First-principles data

TiRhGe (space group #189) by DFT (PBEsol) (remark: without LO-TO splitting) → ω<sub>max</sub>(Γ) 293 cm⁻¹
MgHg4Se3Te2 (space group R3m) by DFT (r2SCAN) (remark: without LO-TO splitting) → ω<sub>max</sub>(Γ) 243 cm⁻¹
K2CdGeS4 (space group C2), on the lattice of K2CdSnS4 by DFT (r2SCAN) (remark: without LO-TO splitting) → ω<sub>max</sub>(Γ) 371 cm⁻¹
Ba<sub>3</sub>Y<sub>4</sub>O<sub>9</sub> (space group #148), on the lattice of Ba3In4O9 by DFT (PBEsol) (remark: without LO-TO splitting) → ω<sub>max</sub>(Γ) 767 cm⁻¹
CdIn5 (space group P4/mmm) by hybrid DFT (HSE06) (remark: without LO-TO splitting) → ω<sub>max</sub>(Γ) 110 cm⁻¹
1T-PdSe2 (space group P-3m1), at 2 GPa by rVV10 (remark: without LO-TO splitting) → ω<sub>max</sub>(Γ) 212 cm⁻¹ [expt.: PdSe2 (orthorhombic puckered pentagonal layered, Pbca) at ambient pressure: highest zone-centre phonon = 271.5 cm⁻¹ (300 K, Raman)]
Au<sub>2</sub>C (space group #194) by PET-OMat-S (machine-learned potential) (remark: without LO-TO splitting) → ω<sub>max</sub>(Γ) 233 cm⁻¹
MgGa<sub>2</sub>HfO<sub>6</sub> (space group #146), +1.2% uniaxial strain along [11-20] by DFT (r2SCAN) (remark: without LO-TO splitting) → ω<sub>max</sub>(Γ) 686 cm⁻¹
Ba<sub>2</sub>SeH<sub>2</sub> (space group #139), +1% biaxial strain in the (100) plane, other dimensions held by DFT (PBEsol) (remark: without LO-TO splitting) → ω<sub>max</sub>(Γ) 839 cm⁻¹
ordered MgS<sub>0.5</sub>Te<sub>0.5</sub> (space group #160) by DFT (r2SCAN) (remark: without LO-TO splitting) → ω<sub>max</sub>(Γ) 373 cm⁻¹
ZnV2O6 (space group C2), -0.75% biaxial strain in the (100) plane by DFT (PBEsol) (remark: without LO-TO splitting) → ω<sub>max</sub>(Γ) 978 cm⁻¹ [expt.: unstrained ZnV2O6 (C2/m): highest zone-centre phonon = 914 cm⁻¹ (powder, Raman)]
cubic HfV<sub>2</sub>O<sub>7</sub> (space group #205) by DFT (r2SCAN) (remark: without LO-TO splitting) → ω<sub>max</sub>(Γ) 1055 cm⁻¹